Calculated properties

HSE06 gives Tm2ZrS5 (space group Pnma) (remark: 4f levels left out) a theoretical band gap of 2.1 eV. HSE06 predicts that the magnesium tungsten nitride MgWN$_{2}$ (space group No. 187) has a theoretical band gap of 1.1 eV. r2SCAN gives Na16Ce9O25(O2) (space group Cm) a theoretical band gap of 2.2 eV. G0W0 with spin-orbit coupling gives Zn2Sc3In5Sn2O18 (space group P3) a theoretical band gap of 4.1 eV. DD-r2SCANH with spin-orbit coupling gives the zinc beryllium telluride Zn$_{3}$BeTe$_{4}$ (space group No. 31) a theoretical band gap of 2.6 eV. r2SCAN+U predicts that Fe$_{6}$LaCaBa$_{4}$O$_{16}$ (space group No. 123) has a theoretical band gap of 0.5 eV. HSE06 gives ScAsS (space group P4/nmm) a theoretical band gap of 0.0 eV. HSEsol gives the strontium zinc oxide SrZnO$_{2}$ (space group No. 62) a theoretical band gap of 3.9 eV. When SrZnO2 (Pnma) is measured, the band gap is 3.95 eV (nanostructure, optical absorption edge). HSE06 predicts that Ba6MgPd2W3O18 (space group I4/mmm) has a theoretical band gap of 1.9 eV. HSE06 gives Sr2Ca2Be3(SO4)F12 (space group P1) a theoretical band gap of 8.5 eV. HSE06 gives CdIn2GeN4 (space group I-42m) a theoretical band gap of 1.2 eV. r2SCAN+rVV10 predicts that GeSb2Te5 (space group Pnma) has a theoretical band gap of 0.1 eV. r2SCAN+U predicts that Ba$_{6}$Cm$_{2}$Mo$_{3}$O$_{18}$ (space group No. 2) has a theoretical band gap of 1.5 eV. HSE06 gives the aluminum molybdenum oxide Al$_{4}$Mo$_{2}$O$_{9}$ (space group No. 165) a theoretical band gap of 3.1 eV. HSE06 predicts that Gd$_{8}$RhTa$_{7}$O$_{32}$ (space group No. 5) has a theoretical band gap of 3.6 eV. DD-r2SCANH with spin-orbit coupling gives Lu$_{2}$SiO$_{8}$S (space group No. 119) a theoretical band gap of 8.7 eV.